{"formula": "BaPI", "sg": "Cc", "case": "(010) slab, film thickness 7.6 Å", "xc": "PBE", "remark": "doubtful: the cells may differ in a second way, such as a distortion that only some of them made, so their differences needn't come from the stated change", "theoretical band gap [eV]": 0.5}
{"formula": "Sb4SSeTe4", "sg": "Cm", "case": "two-dimensional structure, 2 monolayers", "xc": "PBE0@PBE", "theoretical band gap [eV]": 1.2}
{"formula": "Ba3SrZr4O12", "sg": "Im-3m", "xc": "PBE0+D3(BJ)", "theoretical band gap [eV]": 5.4}
{"formula": "β-copper pyrophosphate", "sg": "C2/m", "case": "(110) slab, film thickness 15.6 Å", "xc": "r2SCAN", "theoretical band gap [eV]": 0.5}
{"formula": "Sc2TaNbN4O2", "sg": "Amm2", "xc": "r²SCAN+rVV10", "theoretical band gap [eV]": 1.6}
{"formula": "SnGeSc4Te8", "sg": "C222", "xc": "PBE", "theoretical band gap [eV]": 0.3}
{"formula": "tellurium dioxide", "sg": "P43212", "experimental value": "optical gap 3.69 eV (from a Tauc plot for an indirect gap, at room temperature, by diffuse reflectance, on a powder)", "xc": "PBE", "theoretical band gap [eV]": 2.9}
{"formula": "1T-HfS2", "sg": "P-3m1", "case": "sheet, 1 layer", "experimental value": "bulk HfS2 (P-3m1): band gap 1.9 eV", "xc": "HSE06@PBE", "theoretical band gap [eV]": 2.2}